Simulation summary

wurtzite CdTe in P63mc | HSE | volume 35.3 A^3/atom [experiment: CdTe (F-43m): volume 34.01 Å³/atom (diffraction)]
NaLiCa2Cl6 in R3, 1 + 1 superlattice | GGA-PBEsol | electron band mass 0.42 m0
Ta₂Rh₂CuAu in P4mm, tetragonal, superlattice period 1 + 1 | PET-OMAD-S (machine-learned potential) | heat of formation -0.35 eV atom⁻¹
GdCuSi in P6₃/mmc, hexagonal | r²SCAN | density of electronic states g(E) within roughly 0.4 eV on either side of the Fermi level 0.387 states/eV per atom | spin polarisation in the vicinity of the Fermi level 39.74 % | highest spin magnetic moment among all atomic sites 6.832 Bohr magnetons
In8TeSeS2 in Pmm2, 1 + 1 superlattice | HSE | heat of formation -0.28 eV atom⁻¹
HfVNi₂Ge₂ in Pmm2, orthorhombic, superlattice period 2 + 2 | PBEsol+DMFT | largest long-lived d-shell local moment in the paramagnetic state 0.957 Bohr magnetons | maximum equal-time d-shell moment 2.187 Bohr magnetons | quasiparticle mass enhancement 1.608
TiO in P-62m | r²SCAN | cell length a 4.988 angstrom | c-axis lattice parameter 2.875 angstrom | volumetric mass density 5.136 g/cc | nearest-neighbor distance averaged over all atoms 2.012 angstrom | average distance from O to its 5 nearest neighbors 2.075 angstrom [experiment: a = 4.994, c = 2.877 Å (single crystal, X-ray diffraction); TiO (fcc, Fm-3m): density 4.95 g/cm³]
CaMgNbN₃ in C2, monoclinic | r²SCAN | heat of formation -1.29 eV atom⁻¹
Ti₂CrWMn₂ in P4mm, tetragonal, superlattice period 1 + 1 | SCAN+rVV10 | heat of formation -0.03 eV atom⁻¹
ZnSnO₃ (zinc metastannate), atomically thin sheet | HSE12s | computed E_gap 0.48 eV
Cs₂SnGeCl₂Br₄ in Cm, monoclinic, superlattice period 1 + 1 | MACE-MPA-0 (machine-learned potential) | bulk modulus 11 GPa
MoWCoNi in P4/nmm, tetragonal, superlattice period 1 + 1 | HSE | computed E_gap 0.00 eV
TiAlRu in Pmmm, orthorhombic, superlattice period 1 + 1 | HSE | volume 14.3 A^3/atom
Heusler MnCo₂Si in Fm3̄m, cubic | RPA@PBEsol (remark: doubtful: it includes the strain energy of another functional's geometry) | heat of formation -0.37 eV atom⁻¹ [experiment: formation enthalpy -169.6 kJ/mol, or -0.4394 eV/atom (powder, 298 K, high-temperature direct synthesis calorimetry)]
Ca₂PdIrIn in Pmmn, orthorhombic, superlattice period 2 + 2 | r²SCAN | density of electronic states g(E) within roughly 0.4 eV on either side of the Fermi level 0.437 states/eV per atom
Pd₄Al₃Ga₃ in P2/m, monoclinic, superlattice period 1 + 1 | PET-OMat-S (machine-learned potential) | volume 16.6 A^3/atom
Y₃ZrIr₄ in P4/mmm, tetragonal | MS2 (remark: doubtful: it includes the strain energy of another functional's geometry) | heat of formation -0.74 eV atom⁻¹
LaCuInGa₂ in Imm2, orthorhombic | r²SCAN | density of electronic states g(E) within roughly 0.4 eV on either side of the Fermi level 0.292 states/eV per atom
Hf₂Sn₂S₇Te in Cm, monoclinic | rev-vdW-DF2 | density of electronic states g(E) within roughly 0.4 eV on either side of the Fermi level 0.145 states/eV per atom
Au₂Al in Pnma, orthorhombic | OFR2 | density of electronic states g(E) within roughly 0.4 eV on either side of the Fermi level 0.207 states/eV per atom
L12 TiCo₃ | LDA (remark: doubtful) | volume 10.6 A^3/atom [experiment: volume 11.80 Å³/atom (diffraction)]
Ti3Nb in Pmmn | LDA (remark: doubtful: it includes the strain energy of another functional's geometry) | heat of formation 0.07 eV atom⁻¹
Ir₂Rh₄Al₃Ga₃ in Pmmm, orthorhombic, superlattice period 1 + 1 | r²SCAN | heat of formation -0.88 eV atom⁻¹
Cs₂MoI₃Br₃ in P3m1, trigonal, superlattice period 1 + 1 | MS-PBEl | magnetic moment 0.22 μB/atom